PBEsol run on Mg3Zn2O5 (C2/m) finished: elastic Debye temperature θD = 695.4 K
DD-RSH-CAM run on antifluorite lithia, -0.5% uniaxial strain along [001] (remark: doubtful: differences from other cells or methods may come from unequal k-meshes, smearings or other settings) finished: theoretical Eg = 8.87 eV [experiment: unstrained Li2O (Fm-3m): optical gap = 6.6 eV (optical absorption)]